Computed values

r2SCAN+rVV10 gives hexagonal NaCaBi (P-62m) a theoretical Eg of 0.79 eV.

HSE06 gives rhombohedral Ca2P2Se6 (R-3) a theoretical Eg of 3.25 eV.

r2SCAN+U gives FeVO(PO4) (P-1) a theoretical Eg of 0.51 eV.

r2SCAN+rVV10 predicts that tetragonal Tl2BaHfTe4 (I-42m) has a theoretical Eg of 1.57 eV.

In the lab, AgGaO2 (3-layer polytype, R-3m) shows a band gap of 2.5 eV (powder, diffuse reflectance). HSE06 predicts that tetragonal AgGaO2 (I-42d) has a theoretical Eg of 1.63 eV.

r2SCAN+rVV10 predicts that triclinic ZrNbI5 (P-1) has a theoretical Eg of 0.94 eV.

HSE06 predicts that orthorhombic Mn2SiO4 (Fddd) has a theoretical Eg of 3.64 eV.

As measured, Tl2Te3 (C2/c) has a band gap of 0.7 eV. HSE06 gives Tl2Te3 (C2/c) a theoretical Eg of 1.11 eV.

HSEsol predicts that Cs2NaSbCl6 double perovskite (Fm-3m) has a theoretical Eg of 3.81 eV.

r2SCAN+D4 predicts that orthorhombic Si(NH3)H3I (Pmn2_1) has a theoretical Eg of 4.61 eV.

PBE predicts that orthorhombic Ti3CO2 (Immm) has a theoretical Eg of 0.00 eV.

HSE06 predicts that orthorhombic Y2Te3 (Pnma) has a theoretical Eg of 0.87 eV.